First-principles data

| Compound | Space group | System | Functional | Remark | Result | experimental value |
|---|---|---|---|---|---|---|
| Lu2Si2O7 | C2/m | +1% biaxial strain in the (010) plane | PBEsol | - | lattice constant a 6.813 Å; lattice constant b 8.743 Å; lattice constant c 4.788 Å; density 6.169 g/cm³; mean distance to the nearest neighbour 1.742 Å; shortest distance from Si to its first shell of neighbours 1.637 Å | Lu2Si2O7 (C2/m): a = 6.762, b = 8.835, c = 4.711 Å (293 K, X-ray diffraction, on the paper's own axes); unstrained Lu2Si2O7 (type C (monoclinic), C2/m): density = 6.1 g/cm³ (powder, X-ray density) |
| NbCoAl2 | P4/mmm | - | WC | doubtful | net magnetic moment 0.11 μB per atom | - |
| tetragonal PbSn₄Te₅ | #139 | - | PET-MAD-S 1.6 (machine-learned potential) | - | formation energy -0.33 eV per atom | - |
| cubic Lu₃PbS₄ | #221 | - | PBE | without LO-TO splitting | highest zone-center phonon frequency 238 cm⁻¹ | - |
| rhombohedral ordered Mg₀.₅Cd₀.₅S | #160 | under biaxial strain of -1.5% in the (10-10) plane | PBEsol | without LO-TO splitting | highest zone-center phonon frequency 344 cm⁻¹ | - |
| orthorhombic MoW₂O₉ | #65 | +3% axial strain along [001] at fixed cross-section | r2SCAN+rVV10 | - | energy relative to the unstrained cell 22.50 meV/atom; uniaxial stress, positive in tension 15.38 GPa | - |
| KMnF3 | P4/mmm | on the lattice of KFeF3 | rSCAN | - | net magnetic moment 0.00 μB per atom | - |
| orthorhombic Sn₂GeC₂ | #44 | - | LDA | - | computed band gap 0.00 eV | - |
| MgGeO3 | R32 | - | MACE-MPA-0+D3(BJ) (machine-learned potential) | - | volume 9.8 Å³ per atom | MgGeO3 (C2/c): volume = 10.88 Å³/atom (293 K, diffraction) |
| rhombohedral tungsten(IV) sulfide | - | +2% biaxial strain in (10-10), no Poisson relaxation | rev-vdW-DF2 | - | computed band gap 1.07 eV | unstrained WS2 (3R, R3m): optical gap = 2.07 eV |
| monoclinic indium(II) selenide | #12 | - | PBE+D3 | doubtful: it relaxed to a cell whose proportions differ from the given one's by over 8% | computed smallest direct gap 1.216 eV | InSe (layered): smallest direct gap = 1.42 eV (optical) |
| rhombohedral PbSi₄C₅ | #160 | - | GFN1-xTB (tight binding) | - | mean electron effective mass 0.72 electron masses | - |
| WMo3S8 | Pmm2 | +2% biaxial strain in the (010) plane | rSCAN | - | computed smallest direct gap 1.244 eV | - |
| tetragonal ordered GeS₀.₂Te₀.₈ | #139 | at 1.5 gigapascals | PET-MAD-S 1.6 (machine-learned potential) | - | volume 24.7 Å³ per atom | - |
| orthorhombic MgSiAs₂O₈ | #38 | under uniaxial strain of -2% in the [010] direction | r2SCAN | - | lattice constant a 5.813 Å; lattice constant b 6.267 Å; lattice constant c 7.283 Å; density 4.134 g/cm³; mean distance to the nearest neighbour 1.709 Å; shortest distance from Si to its first shell of neighbours 1.786 Å | - |
| sphalerite (zinc monosulfide) | - | under +4.5% shear between [110] and [001] | PBEsol | - | computed band gap 1.94 eV | unstrained ZnS (zincblende, F-43m): band gap = 3.66 eV (300 K, direct) |
| orthorhombic W₃GeSi₅ | #42 | at 8 gigapascals | r2SCAN | - | volume 13.3 Å³ per atom | - |
| monoclinic Mn₂NbMoO₈ | #6 | - | PET-OMat-S (machine-learned potential) | without LO-TO splitting | highest zone-center phonon frequency 738 cm⁻¹ | - |
| moissanite-6H (carborundum) | - | initial symmetry P63mc, configuration 2 | GFN1-xTB (tight binding) | - | energy relative to the P63mc (form 1) structure -1.78 meV/atom | - |
| Ni2SSe | R-3m | - | PBEsol | without LO-TO splitting | highest zone-center phonon frequency 273 cm⁻¹ | - |
| α-elemental thallium | - | - | LDA | - | resistivity times mean free path, ρλ (along c) 8.483 10⁻¹⁶ Ω m² | - |
| pyrochlore La2Ti2O7 | Fd-3m | +1% biaxial strain in the (001) plane | PBEsol | - | computed smallest direct gap 2.802 eV | unstrained La2Ti2O7 (P21): optical gap = 4.0 eV |
| B2 MgAu | - | - | r2SCAN | - | density of states within about 0.2 eV of the Fermi level 0.269 states/eV per atom; mean Fermi velocity 14.05 10⁵ m/s | - |
| tetragonal rutile tin(IV) oxide | - | under uniaxial strain of -1.5% in the [001] direction | CHGNet 0.3.0+D3(BJ) (machine-learned potential) | without LO-TO splitting | highest zone-center phonon frequency 605 cm⁻¹ | unstrained SnO2 (rutile (cassiterite), P42/mnm): highest zone-centre phonon = 773 cm⁻¹ (Raman) |
| HfO2 | P42/nmc | -2% uniaxial strain along [001] | PBE0@PBE | - | computed smallest direct gap 7.127 eV | unstrained HfO2 (phase not stated): smallest direct gap = 5.9 eV |
| HFeO2 | P-1 | at 2 GPa | PBEsol | - | lattice constant a 3.067 Å; lattice constant b 3.751 Å; lattice constant c 6.133 Å; density 4.318 g/cm³; mean distance to the nearest neighbour 1.563 Å; shortest distance from H to its first shell of neighbours 1.204 Å | HFeO2 (α, goethite, Pnma) at ambient pressure: density = 4.269 g/cm³ (at STP) |
| trigonal FeCoNi | #156 | - | PBE | - | density of states within about 0.2 eV of the Fermi level 1.229 states/eV per atom; mean Fermi velocity 2.458 10⁵ m/s; spin polarisation near the Fermi level -63.75 %; largest spin moment on one atom 2.412 μB | - |
| Mn3AlC | Pm-3m | at 5 GPa | PBE | - | net magnetic moment 0.79 μB per atom | Mn3AlC (Pm-3m): net moment = 0.72 μB/atom (extrapolated to 0 K, from the saturation magnetisation, on an induction-melted alloy) |
| rhombohedral PbBi₆Te₁₀ | #166 | - | PBE+D3(BJ) | - | lattice constant a 4.405 Å; lattice constant c 102.2 Å; density 7.942 g/cm³; mean distance to the nearest neighbour 3.115 Å | a = 4.401, c = 102.538 Å (powder X-ray diffraction) |
| Sn5Si3 | R3m | - | PET-OMat-S (machine-learned potential) | - | elastic constant C44 26.15 GPa | - |
| Ge3Si3N8 | Pm | +1.5% biaxial strain in the (001) plane, other dimensions held | SCAN | - | mean electron effective mass 0.34 electron masses | - |
| Mo3CrN4 | C2/m | +0.5% uniaxial strain along [0001] | PBEsol | - | lattice constant a 4.853 Å; lattice constant b 2.798 Å; lattice constant c 11.05 Å; density 8.764 g/cm³; mean distance to the nearest neighbour 2.110 Å; shortest distance from Mo to its first shell of neighbours 2.155 Å | - |